Computed values

TlSe-type thallium indium diselenide / r²SCAN / unit-cell edge length a: 8.172 angstrom / lattice constant c: 6.904 angstrom / volumetric mass density: 6.873 g/cm3 / average nearest-neighbour interatomic distance: 2.831 angstrom; vs measured: a = 8.084, c = 6.844 Å (TlSe type, 298 K, X-ray powder diffraction), density 7.18 g/cm³ (tetragonal, single crystal, 293 K)
GeTaCSn (P3m1), at 6 GPa / PBEsol / unit-cell edge length a: 3.213 angstrom / lattice constant c: 15.62 angstrom / volumetric mass density: 9.137 g/cm3 / average nearest-neighbour interatomic distance: 2.280 angstrom / minimum first-shell distance around C: 2.011 angstrom / longest C–neighbour distance in the first coordination sphere: 2.189 angstrom
selenium (Se) (#152) / PBE+D3(BJ) / unit-cell edge length a: 4.066 angstrom / lattice constant c: 5.130 angstrom / volumetric mass density: 5.357 g/cm3 / average nearest-neighbour interatomic distance: 2.441 angstrom / minimum first-shell distance around Se: 2.441 angstrom / longest Se–neighbour distance in the first coordination sphere: 2.441 angstrom; vs measured: a = 4.355, c = 4.949 Å (diffraction), density 4.79 g/cm³ (α, blue, hexagonal, 293 K)
Mo4S3Se5 (P3m1) / PBE+D3(BJ) / unit-cell edge length a: 3.227 angstrom / lattice constant c: 24.92 angstrom / volumetric mass density: 6.465 g/cm3 / average nearest-neighbour interatomic distance: 2.464 angstrom
Ta2As3P (#8), +2% uniaxial strain parallel to [001] / PBEsol / unit-cell edge length a: 9.213 angstrom / length of lattice vector b: 3.320 angstrom / lattice constant c: 7.851 angstrom / volumetric mass density: 9.846 g/cm3 / average nearest-neighbour interatomic distance: 2.567 angstrom / minimum first-shell distance around As: 2.416 angstrom
MgCaSrBaSi2O8 (#156) / PBE / unit-cell edge length a: 5.529 angstrom / lattice constant c: 6.979 angstrom / volumetric mass density: 4.256 g/cm3 / average nearest-neighbour interatomic distance: 1.853 angstrom / minimum first-shell distance around Si: 1.611 angstrom / longest Si–neighbour distance in the first coordination sphere: 1.657 angstrom
Au4Zn (R-3m), +1.2% biaxial strain in the (0001) plane / PBE / unit-cell edge length a: 2.964 angstrom / lattice constant c: 34.52 angstrom / volumetric mass density: 16.18 g/cm3 / average nearest-neighbour interatomic distance: 2.814 angstrom / minimum first-shell distance around Zn: 2.722 angstrom / longest Zn–neighbour distance in the first coordination sphere: 2.964 angstrom
2H-silicon carbide (#186) / PBEsol / unit-cell edge length a: 3.081 angstrom / lattice constant c: 5.057 angstrom / volumetric mass density: 3.202 g/cm3 / average nearest-neighbour interatomic distance: 1.887 angstrom / minimum first-shell distance around Si: 1.887 angstrom / longest Si–neighbour distance in the first coordination sphere: 1.900 angstrom; vs measured: a = 3.076, c = 5.048 Å (wurtzite, 298 K), density 3.2 g/cm³ (2H wurtzite, single crystal, X-ray density, X-ray diffraction)
Co (Fm-3m) / LDA / unit-cell edge length a: 3.421 angstrom / volumetric mass density: 9.775 g/cm3 / average nearest-neighbour interatomic distance: 2.419 angstrom; vs measured: a = 3.544 Å (fcc, high-temperature phase), density 8.7 g/cm³ (α, fcc, high-temperature phase)
Co7Mn (#35), +3% uniaxial strain parallel to [100] / PBE / unit-cell edge length a: 5.116 angstrom / length of lattice vector b: 8.150 angstrom / lattice constant c: 4.268 angstrom / volumetric mass density: 8.724 g/cm3 / average nearest-neighbour interatomic distance: 2.467 angstrom / minimum first-shell distance around Mn: 2.480 angstrom
La2Mg17 (#194) / PBE / unit-cell edge length a: 10.36 angstrom / lattice constant c: 10.15 angstrom / volumetric mass density: 2.434 g/cm3 / average nearest-neighbour interatomic distance: 3.053 angstrom / minimum first-shell distance around La: 3.556 angstrom / longest La–neighbour distance in the first coordination sphere: 4.009 angstrom; vs measured: a = 10.359, c = 10.24 Å (Th2Ni17 type)
MoWNb2S6Se2, 2D sheet / PBEsol / unit-cell edge length a: 6.524 angstrom / length of lattice vector b: 11.30 angstrom / average nearest-neighbour interatomic distance: 2.430 angstrom / thickness excluding van der Waals radii: 3.270 angstrom / minimum first-shell distance around S: 2.398 angstrom / longest S–neighbour distance in the first coordination sphere: 2.454 angstrom
AlGa3P2As2 (#25), +1% uniaxial strain parallel to [001] / PBE / unit-cell edge length a: 3.966 angstrom / length of lattice vector b: 3.967 angstrom / lattice constant c: 11.34 angstrom / volumetric mass density: 4.168 g/cm3 / average nearest-neighbour interatomic distance: 2.422 angstrom / minimum first-shell distance around Al: 2.403 angstrom
Cr2CN (#187), -1.5% uniaxial strain parallel to [0001] / PBE / unit-cell edge length a: 2.707 angstrom / lattice constant c: 10.24 angstrom / volumetric mass density: 6.641 g/cm3 / average nearest-neighbour interatomic distance: 2.017 angstrom / minimum first-shell distance around C: 2.023 angstrom / longest C–neighbour distance in the first coordination sphere: 2.024 angstrom
Al2GaScN4 (#99) / PBE / unit-cell edge length a: 3.030 angstrom / lattice constant c: 8.428 angstrom / volumetric mass density: 4.821 g/cm3 / average nearest-neighbour interatomic distance: 2.022 angstrom / minimum first-shell distance around Ga: 2.051 angstrom / longest Ga–neighbour distance in the first coordination sphere: 2.300 angstrom
Ru2NbSr3O9 (#65) / PBE / unit-cell edge length a: 5.648 angstrom / length of lattice vector b: 16.96 angstrom / lattice constant c: 4.003 angstrom / volumetric mass density: 6.078 g/cm3 / average nearest-neighbour interatomic distance: 2.139 angstrom / minimum first-shell distance around O: 1.971 angstrom
Fe2SeTe (P-6m2), +3% uniaxial strain along [1-100] / PBEsol / unit-cell edge length a: 3.957 angstrom / lattice constant c: 4.912 angstrom / volumetric mass density: 8.105 g/cm3 / average nearest-neighbour interatomic distance: 2.453 angstrom / minimum first-shell distance around Te: 2.592 angstrom / longest Te–neighbour distance in the first coordination sphere: 2.614 angstrom
Cd3AgAu3Co (#99), -2.4% uniaxial strain parallel to [001] / PBE / unit-cell edge length a: 4.316 angstrom / lattice constant c: 7.792 angstrom / volumetric mass density: 12.52 g/cm3 / average nearest-neighbour interatomic distance: 2.863 angstrom / minimum first-shell distance around Co: 2.789 angstrom / longest Co–neighbour distance in the first coordination sphere: 3.052 angstrom
TaHfC2 (#166) / PBEsol / unit-cell edge length a: 3.195 angstrom / lattice constant c: 15.71 angstrom / volumetric mass density: 13.75 g/cm3 / average nearest-neighbour interatomic distance: 2.248 angstrom; vs measured: Ta0.5Hf0.5C (alloy, rock salt, Fm-3m): density 13.6 g/cm³ (X-ray diffraction)
SrCa3F8 (Pm-3m), +2% uniaxial strain along [111] / PBEsol / unit-cell edge length a: 5.529 angstrom / volumetric mass density: 3.537 g/cm3 / average nearest-neighbour interatomic distance: 2.369 angstrom / minimum first-shell distance around F: 2.361 angstrom / longest F–neighbour distance in the first coordination sphere: 2.842 angstrom / mean transverse strain ε_trans: -0.642 %
Ge3Si3N8 (#5), under biaxial strain of -2% in the (010) plane / PBEsol / unit-cell edge length a: 9.182 angstrom / length of lattice vector b: 6.792 angstrom / lattice constant c: 6.447 angstrom / volumetric mass density: 4.793 g/cm3 / average nearest-neighbour interatomic distance: 1.754 angstrom / minimum first-shell distance around N: 1.721 angstrom
Y2PTe2S (#164), pressurized to 2 GPa / r²SCAN / unit-cell edge length a: 3.897 angstrom / lattice constant c: 10.94 angstrom / volumetric mass density: 5.724 g/cm3 / average nearest-neighbour interatomic distance: 2.787 angstrom / minimum first-shell distance around P: 2.874 angstrom / longest P–neighbour distance in the first coordination sphere: 2.874 angstrom
Ir2GeSi (#4) / PBE / unit-cell edge length a: 4.846 angstrom / length of lattice vector b: 4.837 angstrom / lattice constant c: 4.853 angstrom / volumetric mass density: 14.17 g/cm3 / average nearest-neighbour interatomic distance: 2.516 angstrom / β (conventional cell): 91.14 °
Os2Zr (#194), under biaxial strain of -2.4% in the (0001) plane / r²SCAN / unit-cell edge length a: 5.075 angstrom / lattice constant c: 8.791 angstrom / volumetric mass density: 15.98 g/cm3 / average nearest-neighbour interatomic distance: 2.675 angstrom / minimum first-shell distance around Zr: 2.993 angstrom / longest Zr–neighbour distance in the first coordination sphere: 3.175 angstrom; vs measured: unstrained Os2Zr (C14, P63/mmc): a = 5.219, c = 8.538 Å
ZnReS4 (P2/m), at 12 GPa / PBEsol / unit-cell edge length a: 4.566 angstrom / length of lattice vector b: 3.559 angstrom / lattice constant c: 5.619 angstrom / volumetric mass density: 6.907 g/cm3 / average nearest-neighbour interatomic distance: 2.215 angstrom / minimum first-shell distance around Re: 2.286 angstrom
Y3In3AlGaN8 (Cm), +2.4% uniaxial strain along [001] / LDA / unit-cell edge length a: 21.05 angstrom / length of lattice vector b: 3.224 angstrom / lattice constant c: 5.788 angstrom / volumetric mass density: 6.974 g/cm3 / average nearest-neighbour interatomic distance: 2.217 angstrom / minimum first-shell distance around Al: 2.009 angstrom
Cd3Li (#225), pressurized to 3 GPa / r²SCAN / unit-cell edge length a: 6.684 angstrom / volumetric mass density: 7.657 g/cm3 / average nearest-neighbour interatomic distance: 2.894 angstrom / avg. NN distance at the Li site (8 neighbors): 2.894 angstrom
Ni7Si4 (#187), under biaxial strain of +1.5% in the (0001) plane / PBEsol / unit-cell edge length a: 3.879 angstrom / lattice constant c: 9.615 angstrom / volumetric mass density: 6.935 g/cm3 / average nearest-neighbour interatomic distance: 2.300 angstrom / minimum first-shell distance around Ni: 2.239 angstrom / longest Ni–neighbour distance in the first coordination sphere: 2.569 angstrom
Zn6YLiP5 (#107), pressurized to 1.5 GPa / PBE+D3(BJ) / unit-cell edge length a: 3.780 angstrom / lattice constant c: 30.53 angstrom / volumetric mass density: 4.894 g/cm3 / average nearest-neighbour interatomic distance: 2.511 angstrom / minimum first-shell distance around P: 2.360 angstrom / longest P–neighbour distance in the first coordination sphere: 2.553 angstrom
WMoS2Se2 (Cm), +3.6% uniaxial strain along [001] / PBE+D3(BJ) / unit-cell edge length a: 12.47 angstrom / length of lattice vector b: 3.195 angstrom / lattice constant c: 11.54 angstrom / volumetric mass density: 7.354 g/cm3 / average nearest-neighbour interatomic distance: 2.450 angstrom / minimum first-shell distance around W: 2.408 angstrom
CoSb2O4 (#135) / PBE+U / unit-cell edge length a: 8.571 angstrom / lattice constant c: 6.106 angstrom; vs measured: a = 8.49, c = 5.91 Å (Pb3O4 type)
Ag2LiBN2 (#139) / PBEsol / unit-cell edge length a: 3.939 angstrom / lattice constant c: 10.54 angstrom / volumetric mass density: 5.311 g/cm3 / average nearest-neighbour interatomic distance: 1.921 angstrom